{"compound": "tetragonal Cu3Ti4", "space_group": "I4/mmm", "method": "r²SCAN", "D_calc [g/cm3]": 6.189, "average nearest-neighbour interatomic distance [angstrom]": 2.621, "lattice parameter a [angstrom]": 3.032, "cell length c [angstrom]": 22.30, "⟨dNN⟩ (Cu site, 12-fold coordination) [angstrom]": 2.735}
{"compound": "orthorhombic Ba4I5Sb", "space_group": "Immm", "method": "PBEsol", "remark": "doubtful", "orientationally averaged effective hole mass (harmonic average) [mₑ]": 0.556}
{"compound": "orthorhombic AlCo3IrTi3", "space_group": "C2221", "method": "HSE06", "ΔEf [eV/atom]": -0.8}
{"compound": "tetragonal Ge2Ni2U", "space_group": "I4/mmm", "system": "+2% biaxial strain parallel to (100)", "method": "HSE06", "magnetic moment [μ_B/atom]": 0.0}
{"compound": "CdI3", "space_group": "C2", "method": "PBEsol", "remark": "doubtful", "me* [mₑ]": 0.68}
{"compound": "monoclinic PtS2Se2Ta", "space_group": "C2/m", "method": "rev-vdW-DF2", "ΔEf [eV/atom]": -0.6}
{"compound": "hexagonal AgGaSc", "space_group": "P-62m", "method": "LDA", "calculated energy band gap [eV]": 0.0}
{"compound": "orthorhombic LaNiO3", "space_group": "Imma", "method": "PBEsol", "electronic density of states near the Fermi level (within about 0.2 eV) [states/eV per atom]": 0.370}
{"compound": "hexagonal B2Co3Sm", "space_group": "P6/mmm", "system": "uniaxial strain ε = -3.6% along [0001]", "method": "PET-OMat-S (machine-learned potential)", "elastic strain energy [meV atom⁻¹]": 6.270, "stress along the uniaxial loading direction (positive for tension) [GPa]": -5.565}
{"compound": "triclinic C4H5N3O2", "space_group": "P1", "method": "LDA", "remark": "doubtful", "me* [mₑ]": 2.82}
{"compound": "monoclinic Mg3O8Si2Sn", "space_group": "C2/m", "system": "+2% biaxial strain parallel to (100)", "method": "PBEsol", "calculated smallest valence-to-conduction band gap at the same k-point [eV]": 2.713}
{"compound": "monoclinic As2Se3", "space_group": "C2/m", "system": "at 1.5 GPa", "method": "HSE06+D3", "calculated energy band gap [eV]": 1.0, "measured": "As2Se3 (amorphous) at ambient pressure: optical gap = 1.76 eV (Tauc plot)"}
{"compound": "tetragonal ordered In0.5Ga0.5Bi", "space_group": "I-42d", "method": "PBEsol", "volume [Å^3/atom]": 34}
{"compound": "triclinic Ba3F8O6SrW2", "space_group": "P1", "method": "LDA", "remark": "doubtful", "orientationally averaged effective hole mass (harmonic average) [mₑ]": 2.401}
{"compound": "InSb", "space_group": "Cmcm", "method": "AM05", "electronic density of states near the Fermi level (within about 0.4 eV) [states/eV per atom]": 0.416}
{"compound": "trigonal Hf3SSe5", "space_group": "P31m", "method": "r2SCAN+D3(BJ)", "bulk modulus [GPa]": 35}
{"compound": "orthorhombic BrCrI2", "space_group": "Amm2", "method": "rVV10", "remark": "not the ground state", "maximum spin magnetic moment on a single atom [μ_B]": 2.936, "energy difference ΔE with respect to the Ama2 phase [meV atom⁻¹]": 0.010}
{"compound": "tetragonal MgRu2Ta", "space_group": "P4/mmm", "method": "PBEsol", "volume [Å^3/atom]": 15}
{"compound": "Cu4Cd3GeBi4", "space_group": "P-43m", "method": "r²SCAN", "ΔEf [eV/atom]": 0.1}
{"compound": "cubic IrMn7", "space_group": "Fm-3m", "system": "+1% strain along the [001] axis, no transverse cell relaxation", "method": "r²SCAN", "remark": "doubtful", "elastic strain energy [meV atom⁻¹]": 0.191, "stress along the uniaxial loading direction (positive for tension) [GPa]": 0.904}
{"compound": "orthorhombic Mg4Mo3N8W", "space_group": "Imm2", "system": "-3% biaxial strain parallel to (001)", "method": "GW (G₀W₀@r2SCAN)", "calculated smallest valence-to-conduction band gap at the same k-point [eV]": 1.956}
{"compound": "γ-FeSi2", "system": "+1% biaxial strain parallel to (111)", "method": "PBEsol", "volume [Å^3/atom]": 13, "measured": "unstrained FeSi2 (P4/mmm): volume = 12.47 Å³/atom (diffraction)"}
{"compound": "orthorhombic V7W5", "space_group": "Cmmm", "method": "PBEsol", "volume [Å^3/atom]": 14}
{"compound": "rhombohedral Mg4O7Zn3", "space_group": "R-3m", "system": "R-3m ordering, 29% unlike pairs", "method": "MACE-MPA-0+D3(BJ) (machine-learned potential)", "ΔEf [eV/atom]": -2.3}
{"compound": "hexagonal CsGdSe2", "space_group": "P63/mmc", "system": "fixed CsGdS2 cell", "method": "r²SCAN", "magnetic moment [μ_B/atom]": 1.8}
{"compound": "AlTaO4", "space_group": "Cmcm", "method": "SevenNet-l3i5 (machine-learned potential)", "volume [Å^3/atom]": 12, "measured": "AlTaO4 (C2/m): volume = 11.73 Å³/atom (diffraction)"}
{"compound": "CdHg3Te4", "space_group": "I-42m", "system": "-1% biaxial strain in the (100) plane", "method": "Stillinger-Weber (force field)", "volume [Å^3/atom]": 33}
{"compound": "tetragonal Fe2GaInRh4", "space_group": "P4/mmm", "method": "MGGAC", "magnetic moment [μ_B/atom]": 1.1}
{"compound": "monoclinic C3LuN6Sc", "space_group": "Cm", "method": "r²SCAN", "median optical transition energy E_med [eV]": 6.836}
{"compound": "BiTaO4", "space_group": "Cmcm", "method": "PBEsol", "volume [Å^3/atom]": 18, "measured": "BiTaO4 (Pnna): volume = 13.72 Å³/atom (diffraction)"}
{"compound": "hexagonal S2Ta", "space_group": "P-6m2", "method": "PBEsol", "calculated energy band gap [eV]": 0.0}
{"compound": "SnGe5S2Se4", "space_group": "C2/m", "method": "PET-MAD-S 1.6 (machine-learned potential)", "modulus of rigidity (Hill average) [GPa]": 26.63, "E_VRH [GPa]": 64.63, "Poisson's ratio from the Hill-averaged bulk and shear moduli": 0.214, "vL (polycrystal) [km/s]": 3.789, "transverse sound velocity vt of the polycrystalline aggregate [km/s]": 2.287, "Debye temperature from elastic constants [K]": 263.1}